Calculated properties

[DFT-PBEsol] orthorhombic ordered Ta0.75Nb0.25Ru (No. 44): bulk modulus = 268 GPa
[DFT-r2SCAN] TaV2W3 (Amm2), on the lattice of TaNb2W3: density of states within about 0.2 eV of the Fermi level = 0.946 states/eV per atom, resistivity times mean free path, ρλ (mean over directions) = 7.717 10⁻¹⁶ Ω m²
[SCAN] GaAlB2P4 (Pm) (remark: doubtful: it includes the strain energy of another functional's geometry): energy of formation = -0.25 eV/atom
[DFT-HSE06] cubic Mn2FeSn intermetallic (No. 216) (remark: without LO-TO splitting): top optical phonon = 197 cm-1
[OFR2] monoclinic YNbS4 (yttrium niobium sulfide) (No. 13): energy of formation = -1.50 eV/atom
[MVS] cubic LiZrRhSn intermetallic (No. 216), -2.25% biaxial (001) strain at constant perpendicular cell length: theoretical smallest direct gap = 1.966 eV
[LAK] tetragonal SnSe3 (tin selenide) (No. 123): volume = 26.1 Å³/atom
[PET-OMAD-S (machine-learned potential)] rhombohedral LaPdGaZn intermetallic (No. 160): elastic constant C44 = 28.59 GPa, Poisson's ratio (Hill average) = 0.372, longitudinal speed of sound in a polycrystal = 3.538 km/s, transverse speed of sound in a polycrystal = 1.596 km/s, elastic Debye temperature = 196.0 K
[DFT-HSE06] rhombohedral boron nitride: theoretical band gap = 5.37 eV; vs expt.: optical gap 5.95 eV (3-layer polytype, 8 K, micro-photoluminescence)
[DFT-PBEsol] rhombohedral ordered In0.8Al0.2Sb (No. 160): lattice constant a = 4.559 Å, lattice constant c = 55.81 Å, density = 5.430 g/cm³, mean distance to the nearest neighbour = 2.771 Å
[DFT-r2SCAN] monoclinic BaMnSO (No. 11), +2% (010) biaxial strain: net moment = 0.00 μB/atom
[MS-PBEl] Cs2SbOF5 (I4mm): mean electron mass = 0.95 m_e
[r2SCAN+rVV10] orthorhombic MgZr3N (magnesium zirconium nitride) (No. 47): energy of formation = -0.82 eV/atom
[PET-OMAD-S (machine-learned potential)] Ag2HgSbTe4 (I-42m): bulk modulus = 40 GPa
[HSE06+D3] rhombohedral LaHBrI (No. 160), pressurized to 1 GPa: lowest optical phonon at the zone centre (negative if imaginary) = 84.37 cm⁻¹
[DFT-PBEsol] tetragonal Rh4TiAl5 intermetallic (No. 123), constrained to the Rh4CuAl5 lattice: resistivity from phonons at 300 K (in the basal plane) = 13.05 μΩ cm, resistivity from phonons at 300 K (along c) = 20.48 μΩ cm, electron-phonon coupling constant λ = 0.177, electrons' mean free path at 300 K = 19.19 nm
[DFT-PBEsol] tetragonal Mg2AgGaTe4 (magnesium silver gallium telluride) (No. 121): mean electron mass = 0.12 m_e
[AM05] hexagonal HfZr2 intermetallic (No. 191), -1.5% (0001) biaxial strain: density of states within about 0.2 eV of the Fermi level = 0.715 states/eV per atom, mean Fermi velocity = 4.150 10⁵ m/s, energy relative to the unstrained cell = 7.855 meV/atom, mean in-plane stress, positive in tension = -3.841 GPa
[N12-SX] tetragonal perovskite lead titanate, +4.5% [110]/[001] shear strain: theoretical band gap = 3.26 eV
[DFT-PBEsol] tetragonal Ti4AlGe (titanium aluminum germanide) (No. 97): volume = 16.1 Å³/atom
[EAM (force field)] tetragonal TaPd2Ni intermetallic (No. 123), -2.4% (001) biaxial strain (remark: doubtful: it relaxed to a cell whose proportions differ from the given one's by over 8%): lowest optical phonon at the zone centre (negative if imaginary) = 86.92 cm⁻¹
[DFT-HSE06] monoclinic CdZn3Se2STe (No. 8): volume = 25.0 Å³/atom
[Hartree-Fock] tetragonal Rb2MnSnS4 (rubidium manganese tin sulfide) (No. 121): largest spin moment on one atom = 4.816 μB
[DFT-r2SCAN] tetragonal SrGaScS4 (strontium gallium scandium sulfide) (No. 125), constrained to the SrGaAlS4 lattice: lowest optical phonon at the zone centre (negative if imaginary) = 52.03 cm⁻¹, mean electronic relative permittivity = 5.087, long-wavelength refractive index (mean over directions) = 2.255, birefringence (extraordinary less ordinary index) = 0.170
[HSEsol] tetragonal YScAg2 intermetallic (No. 123): theoretical band gap = 0.00 eV
[mTASK] zinc-blende Si0.5Ge0.5 (No. 216), +0.5% (111) biaxial strain: theoretical band gap = 1.33 eV; vs expt.: Si0.5Ge0.5 (alloy, amorphous): optical gap 1.45 eV (film, hydrogenated a-Si,Ge:H, about 50 at.% Ge, glow discharge, Tauc plot)
[DFT-r2SCAN] cubic Sr3InO (strontium indium oxide) (No. 221), +2% (001) biaxial strain (remark: without LO-TO splitting): top optical phonon = 278 cm-1
[DFT-r2SCAN] monoclinic Sn3SeS2 (No. 12): highest zone-centre vibration of the computed cell = 197.1 cm⁻¹
[optB88-vdW] tetragonal V8Ir intermetallic (No. 139) (remark: doubtful: it includes the strain energy of another functional's geometry): energy of formation = -0.23 eV/atom
[DFT-r2SCAN] cubic Co3NiFe4 intermetallic (No. 229): energy of formation = -0.16 eV/atom
[SCAN+rVV10] orthorhombic LaInZnSn intermetallic (No. 47) (remark: doubtful): mean Fermi velocity = 6.596 10⁵ m/s
[DFT-PBEsol] Sr2PtAl (R3m): volume = 32.8 Å³/atom